At the Boltzmann equation in r2SCAN level, AsCuGa2Te2 (I-4m2) shows a proportion of κL due to wave-like phonon tunnelling at 300 K (Boltzmann equation, r2SCAN) of 0.00 %, a κL,max/κL,min at 300 K (r2SCAN, BTE) of 1.68, a smallest eigenvalue of the κL tensor at 300 K (r2SCAN-BTE) of 9.11 W/m·K, a r2SCAN Boltzmann-equation mean phonon linewidth relative to frequency at 300 K of 0.70 % and an orientationally averaged κ_lat at 300 K from r2SCAN of 13.2 W/m·K. According to Boltzmann equation in r2SCAN+rVV10, the lanthanum yttrium selenide LaY3Se6 (P2_1/m) has a proportion of κL due to wave-like phonon tunnelling at 300 K (Boltzmann equation, r2SCAN) of 8.84 %, a κL,max/κL,min at 300 K (r2SCAN, BTE) of 1.87, a smallest eigenvalue of the κL tensor at 300 K (r2SCAN-BTE) of 1.87 W/m·K, a r2SCAN Boltzmann-equation mean phonon linewidth relative to frequency at 300 K of 1.20 % and an isotropic average of the lattice thermal conductivity tensor at 300 K (Boltzmann transport, r2SCAN meta-GGA) of 2.58 W/m·K. According to Boltzmann equation in r2SCAN, the hafnium tin oxide Hf3SnO8 (P2) has a proportion of κL due to wave-like phonon tunnelling at 300 K (Boltzmann equation, r2SCAN) of 2.68 %, a κL,max/κL,min at 300 K (r2SCAN, BTE) of 1.55, a smallest eigenvalue of the κL tensor at 300 K (r2SCAN-BTE) of 8.49 W/m·K, a r2SCAN average phonon linewidth-to-frequency ratio at 300 K of 1.3 % and an isotropic average of the lattice thermal conductivity tensor at 300 K (Boltzmann transport, r2SCAN meta-GGA) of 11.41 W/m·K. At the Boltzmann equation in r2SCAN level, the scandium gallium oxide ScGaO3 (P6_3cm) shows a proportion of κL due to wave-like phonon tunnelling at 300 K (Boltzmann equation, r2SCAN) of 6.24 %, a κL,max/κL,min at 300 K (r2SCAN, BTE) of 1.04, a smallest eigenvalue of the κL tensor at 300 K (r2SCAN-BTE) of 12.85 W/m·K, a r2SCAN Boltzmann-equation mean phonon linewidth relative to frequency at 300 K of 1.74 % and an isotropic average of the lattice thermal conductivity tensor at 300 K (Boltzmann transport, r2SCAN meta-GGA) of 13.03 W/m·K. At the Boltzmann equation in r2SCAN level, Al4SiO8 (C2/m) shows a proportion of κL due to wave-like phonon tunnelling at 300 K (Boltzmann equation, r2SCAN) of 1.99 %, a κL,max/κL,min at 300 K (r2SCAN, BTE) of 2.41, a smallest eigenvalue of the κL tensor at 300 K (r2SCAN-BTE) of 17.18 W/m·K, a r2SCAN Boltzmann-equation mean phonon linewidth relative to frequency at 300 K of 1.02 %, an isotropic average of the lattice thermal conductivity tensor at 300 K (Boltzmann transport, r2SCAN meta-GGA) of 27.82 W/m·K and an isotropically averaged lattice contribution to the thermal conductivity for a crystallite size of 20 nm at 300 K (DFT, r2SCAN) of 9.82 W/m·K. At the Boltzmann equation in r2SCAN level, LiAlTe2 (I-42d) shows a proportion of κL due to wave-like phonon tunnelling at 300 K (Boltzmann equation, r2SCAN) of 1.32 %, a κL,max/κL,min at 300 K (r2SCAN, BTE) of 1.34, a smallest eigenvalue of the κL tensor at 300 K (r2SCAN-BTE) of 6.39 W/m·K, a r2SCAN Boltzmann-equation mean phonon linewidth relative to frequency at 300 K of 1.13 % and an isotropic average of the lattice thermal conductivity tensor at 300 K (Boltzmann transport, r2SCAN meta-GGA) of 7.12 W/m·K. According to Boltzmann equation in r2SCAN+rVV10, the cadmium beryllium telluride Cd3BeTe4 (P-43m) has a proportion of κL due to wave-like phonon tunnelling at 300 K (Boltzmann equation, r2SCAN) of 2.34 %, a κL,max/κL,min at 300 K (r2SCAN, BTE) of 1.00, a smallest eigenvalue of the κL tensor at 300 K (r2SCAN-BTE) of 4.47 W/m·K, a r2SCAN Boltzmann-equation mean phonon linewidth relative to frequency at 300 K of 1.23 %, an isotropic average of the lattice thermal conductivity tensor at 300 K (Boltzmann transport, r2SCAN meta-GGA) of 4.47 W/m·K and a r²SCAN+rVV10 κl,avg at T = 300 K and grain size d = 20 nm of 1.36 W/m·K. At the Boltzmann equation in r2SCAN level, LiCaN (Pnma) shows a proportion of κL due to wave-like phonon tunnelling at 300 K (Boltzmann equation, r2SCAN) of 4.51 %, a κL,max/κL,min at 300 K (r2SCAN, BTE) of 1.72, a smallest eigenvalue of the κL tensor at 300 K (r2SCAN-BTE) of 6.91 W/m·K, a r2SCAN Boltzmann-equation mean phonon linewidth relative to frequency at 300 K of 1.98 % and an orientationally averaged κ_lat at 300 K from r2SCAN of 9.01 W/m·K. According to Boltzmann equation in r2SCAN, stillwellite-type BNdO5Si (P3_1) has a proportion of κL due to wave-like phonon tunnelling at 300 K (Boltzmann equation, r2SCAN) of 8.13 %, a κL,max/κL,min at 300 K (r2SCAN, BTE) of 1.62, a lowest directional κL at 300 K (r2SCAN) of 3.78 W/m·K, a r2SCAN Boltzmann-equation mean phonon linewidth relative to frequency at 300 K of 1.52 % and an isotropic average of the lattice thermal conductivity tensor at 300 K (Boltzmann transport, r2SCAN meta-GGA) of 4.56 W/m·K. At the Boltzmann equation in r2SCAN+rVV10 level, As4BeGe2Zn (I-42m) shows a proportion of κL due to wave-like phonon tunnelling at 300 K (Boltzmann equation, r2SCAN) of 0.30 % and a r2SCAN Boltzmann-equation mean phonon linewidth relative to frequency at 300 K of 0.39 %. According to Boltzmann equation in r2SCAN+rVV10, the barium magnesium arsenide BaMg5As4 (P-3m1) has a proportion of κL due to wave-like phonon tunnelling at 300 K (Boltzmann equation, r2SCAN) of 10.99 %, a r2SCAN+rVV10 anisotropy ratio (max/min) of the lattice thermal conductivity at 300 K of 1.04, a lattice thermal conductivity along the least conductive direction at 300 K (dispersion-corrected r2SCAN) of 1.67 W/m·K, a mean relative phonon linewidth at 300 K (dispersion-corrected r2SCAN) of 3.3 % and an isotropic average of the lattice thermal conductivity tensor at 300 K (Boltzmann transport, r2SCAN meta-GGA) of 1.71 W/m·K. At the Boltzmann equation in r2SCAN level, alpha-zinc orthovanadate shows a proportion of κL due to wave-like phonon tunnelling at 300 K (Boltzmann equation, r2SCAN) of 16.72 %, a κL,max/κL,min at 300 K (r2SCAN, BTE) of 1.26, a smallest eigenvalue of the κL tensor at 300 K (r2SCAN-BTE) of 3.05 W/m·K, a r2SCAN average phonon linewidth-to-frequency ratio at 300 K of 3.9 % and an orientationally averaged κ_lat at 300 K from r2SCAN of 3.32 W/m·K. At the Boltzmann equation in r2SCAN+rVV10 level, the magnesium mercury selenide Mg3HgSe4 (P-43m) shows a proportion of κL due to wave-like phonon tunnelling at 300 K (Boltzmann equation, r2SCAN) of 3.76 %, a κL,max/κL,min at 300 K (r2SCAN, BTE) of 1.00, a smallest eigenvalue of the κL tensor at 300 K (r2SCAN-BTE) of 3.09 W/m·K, a r2SCAN Boltzmann-equation mean phonon linewidth relative to frequency at 300 K of 1.80 % and an isotropic average of the lattice thermal conductivity tensor at 300 K (Boltzmann transport, r2SCAN meta-GGA) of 3.09 W/m·K. At the Boltzmann equation in r2SCAN level, BeTe (F-43m) shows a proportion of κL due to wave-like phonon tunnelling at 300 K (Boltzmann equation, r2SCAN) of 0.23 %, a κL,max/κL,min at 300 K (r2SCAN, BTE) of 1.00, a smallest eigenvalue of the κL tensor at 300 K (r2SCAN-BTE) of 77.62 W/m·K, a r2SCAN Boltzmann-equation mean phonon linewidth relative to frequency at 300 K of 0.23 % and an orientationally averaged κ_lat at 300 K from r2SCAN of 77.6 W/m·K. At the Boltzmann equation in r2SCAN level, scheelite erbium orthovanadate shows a proportion of κL due to wave-like phonon tunnelling at 300 K (Boltzmann equation, r2SCAN) of 5.33 %, a κL,max/κL,min at 300 K (r2SCAN, BTE) of 1.21, a smallest eigenvalue of the κL tensor at 300 K (r2SCAN-BTE) of 5.77 W/m·K, a r2SCAN Boltzmann-equation mean phonon linewidth relative to frequency at 300 K of 1.74 % and an orientationally averaged κ_lat at 300 K from r2SCAN of 6.59 W/m·K. At the Boltzmann equation in r2SCAN level, orthorhombic barium disilicide (Pnma) shows a proportion of κL due to wave-like phonon tunnelling at 300 K (Boltzmann equation, r2SCAN) of 6.57 %, a κL,max/κL,min at 300 K (r2SCAN, BTE) of 1.22, a smallest eigenvalue of the κL tensor at 300 K (r2SCAN-BTE) of 1.31 W/m·K, a r2SCAN Boltzmann-equation mean phonon linewidth relative to frequency at 300 K of 2.36 % and an orientationally averaged κ_lat at 300 K from r2SCAN of 1.4 W/m·K. As measured, it has a thermal conductivity of 1.6 W/(m K) (polycrystal, 295 K). According to Boltzmann equation in r2SCAN+rVV10, the actinium tin telluride Ac2SnTe (I4_1/amd) has a proportion of κL due to wave-like phonon tunnelling at 300 K (Boltzmann equation, r2SCAN) of 1.29 % and a r2SCAN Boltzmann-equation mean phonon linewidth relative to frequency at 300 K of 0.57 %. At the Boltzmann equation in r2SCAN level, Ca2LaFe2GaO8 (Pm) shows a proportion of κL due to wave-like phonon tunnelling at 300 K (Boltzmann equation, r2SCAN) of 22.13 % and a r2SCAN Boltzmann-equation mean phonon linewidth relative to frequency at 300 K of 3.10 %. According to Boltzmann equation in r2SCAN, Nb3Sb2Te5 (I-43m) has a proportion of κL due to wave-like phonon tunnelling at 300 K (Boltzmann equation, r2SCAN) of 2.00 %, a κL,max/κL,min at 300 K (r2SCAN, BTE) of 1.00, a smallest eigenvalue of the κL tensor at 300 K (r2SCAN-BTE) of 9.98 W/m·K, a r2SCAN Boltzmann-equation mean phonon linewidth relative to frequency at 300 K of 0.50 % and an orientationally averaged κ_lat at 300 K from r2SCAN of 9.98 W/m·K. At the Boltzmann equation in r2SCAN level, the terbium lead telluride Tb2PbTe (I4_1/amd) shows a proportion of κL due to wave-like phonon tunnelling at 300 K (Boltzmann equation, r2SCAN) of 1.74 % and a r2SCAN Boltzmann-equation mean phonon linewidth relative to frequency at 300 K of 0.53 %. At the Boltzmann equation in r2SCAN level, the strontium erbium oxide SrEr2O4 (Pnma) shows a proportion of κL due to wave-like phonon tunnelling at 300 K (Boltzmann equation, r2SCAN) of 7.33 %, a κL,max/κL,min at 300 K (r2SCAN, BTE) of 2.65, a smallest eigenvalue of the κL tensor at 300 K (r2SCAN-BTE) of 3.50 W/m·K, a r2SCAN Boltzmann-equation mean phonon linewidth relative to frequency at 300 K of 2.30 % and an orientationally averaged κ_lat at 300 K from r2SCAN of 5.5 W/m·K. At the Boltzmann equation in r2SCAN level, Cd3GeK2P4 (Cm) shows a proportion of κL due to wave-like phonon tunnelling at 300 K (Boltzmann equation, r2SCAN) of 14.60 % and a r2SCAN Boltzmann-equation mean phonon linewidth relative to frequency at 300 K of 4.45 %. At the Boltzmann equation in r2SCAN level, magnesium bismuthate (P4_2/mnm) shows a proportion of κL due to wave-like phonon tunnelling at 300 K (Boltzmann equation, r2SCAN) of 1.83 %, a κL,max/κL,min at 300 K (r2SCAN, BTE) of 1.04, a smallest eigenvalue of the κL tensor at 300 K (r2SCAN-BTE) of 13.29 W/m·K, a r2SCAN Boltzmann-equation mean phonon linewidth relative to frequency at 300 K of 1.21 % and an orientationally averaged κ_lat at 300 K from r2SCAN of 13.5 W/m·K. At the Boltzmann equation in r2SCAN level, cadmium orthosilicate (Imma) shows a proportion of κL due to wave-like phonon tunnelling at 300 K (Boltzmann equation, r2SCAN) of 11.84 %, a κL,max/κL,min at 300 K (r2SCAN, BTE) of 1.51, a smallest eigenvalue of the κL tensor at 300 K (r2SCAN-BTE) of 3.20 W/m·K, a r2SCAN Boltzmann-equation mean phonon linewidth relative to frequency at 300 K of 2.52 % and an orientationally averaged κ_lat at 300 K from r2SCAN of 4 W/m·K. According to Boltzmann equation in r2SCAN, GeO4Ti (Cmmm) has a proportion of κL due to wave-like phonon tunnelling at 300 K (Boltzmann equation, r2SCAN) of 2.54 %, a κL,max/κL,min at 300 K (r2SCAN, BTE) of 2.14, a smallest eigenvalue of the κL tensor at 300 K (r2SCAN-BTE) of 12.90 W/m·K, a r2SCAN Boltzmann-equation mean phonon linewidth relative to frequency at 300 K of 2.36 %, an isotropic average of the lattice thermal conductivity tensor at 300 K (Boltzmann transport, r2SCAN meta-GGA) of 19.02 W/m·K and an isotropically averaged lattice contribution to the thermal conductivity for a crystallite size of 20 nm at 300 K (DFT, r2SCAN) of 8.59 W/m·K. At the Boltzmann equation in r2SCAN level, CdCu2S3SiTe (Cm) shows a proportion of κL due to wave-like phonon tunnelling at 300 K (Boltzmann equation, r2SCAN) of 2.84 %, a κL,max/κL,min at 300 K (r2SCAN, BTE) of 1.23, a smallest eigenvalue of the κL tensor at 300 K (r2SCAN-BTE) of 3.11 W/m·K, a r2SCAN Boltzmann-equation mean phonon linewidth relative to frequency at 300 K of 3.78 % and an orientationally averaged κ_lat at 300 K from r2SCAN of 3.44 W/m·K. At the Boltzmann equation in r2SCAN level, B3 beryllium sulfide shows a proportion of κL due to wave-like phonon tunnelling at 300 K (Boltzmann equation, r2SCAN) of 0.50 %, a κL,max/κL,min at 300 K (r2SCAN, BTE) of 1.00, a smallest eigenvalue of the κL tensor at 300 K (r2SCAN-BTE) of 149.84 W/m·K, a r2SCAN Boltzmann-equation mean phonon linewidth relative to frequency at 300 K of 0.31 % and an orientationally averaged κ_lat at 300 K from r2SCAN of 150.0 W/m·K. At the Boltzmann equation in r2SCAN level, the zinc tungsten nitride Zn3WN4 (Pmn2_1) shows a proportion of κL due to wave-like phonon tunnelling at 300 K (Boltzmann equation, r2SCAN) of 0.00 %, a κL,max/κL,min at 300 K (r2SCAN, BTE) of 1.24, a smallest eigenvalue of the κL tensor at 300 K (r2SCAN-BTE) of 33.02 W/m·K, a r2SCAN Boltzmann-equation mean phonon linewidth relative to frequency at 300 K of 0.60 % and an orientationally averaged κ_lat at 300 K from r2SCAN of 37.0 W/m·K. According to Boltzmann equation in r2SCAN, Ca2O10Si2SnTi (P-1) has a proportion of κL due to wave-like phonon tunnelling at 300 K (Boltzmann equation, r2SCAN) of 20.00 %, a lattice thermal conductivity anisotropy κ_max/κ_min at 300 K (r2SCAN) of 1.64, a lowest directional κL at 300 K (r2SCAN) of 2.03 W/m·K, a r2SCAN average phonon linewidth-to-frequency ratio at 300 K of 4.0 % and an isotropic average of the lattice thermal conductivity tensor at 300 K (Boltzmann transport, r2SCAN meta-GGA) of 2.84 W/m·K. According to Boltzmann equation in r2SCAN, Na2O7TeU (Ama2) has a proportion of κL due to wave-like phonon tunnelling at 300 K (Boltzmann equation, r2SCAN) of 28.51 %, a κL,max/κL,min at 300 K (r2SCAN, BTE) of 1.71, a smallest eigenvalue of the κL tensor at 300 K (r2SCAN-BTE) of 1.04 W/m·K, a r2SCAN Boltzmann-equation mean phonon linewidth relative to frequency at 300 K of 6.10 % and an isotropic average of the lattice thermal conductivity tensor at 300 K (Boltzmann transport, r2SCAN meta-GGA) of 1.46 W/m·K. According to Boltzmann equation in r2SCAN+rVV10, orthorhombic magnesium silicon nitride has a proportion of κL due to wave-like phonon tunnelling at 300 K (Boltzmann equation, r2SCAN) of 0.52 %, a κL,max/κL,min at 300 K (r2SCAN, BTE) of 1.15, a smallest eigenvalue of the κL tensor at 300 K (r2SCAN-BTE) of 54.50 W/m·K, a r2SCAN Boltzmann-equation mean phonon linewidth relative to frequency at 300 K of 0.40 % and an isotropic average of the lattice thermal conductivity tensor at 300 K (Boltzmann transport, r2SCAN meta-GGA) of 59.58 W/m·K. Experiment gives it a thermal conductivity of 23 W/(m K) (polycrystal, 300 K). At the Boltzmann equation in r2SCAN+rVV10 level, Au2BaGeSe4 (I222) shows a proportion of κL due to wave-like phonon tunnelling at 300 K (Boltzmann equation, r2SCAN) of 7.50 %, a r2SCAN+rVV10 anisotropy ratio (max/min) of the lattice thermal conductivity at 300 K of 3.06, a lattice thermal conductivity along the least conductive direction at 300 K (dispersion-corrected r2SCAN) of 0.47 W/m·K, a mean relative phonon linewidth at 300 K (dispersion-corrected r2SCAN) of 3.0 % and an isotropic average of the lattice thermal conductivity tensor at 300 K (Boltzmann transport, r2SCAN meta-GGA) of 0.98 W/m·K.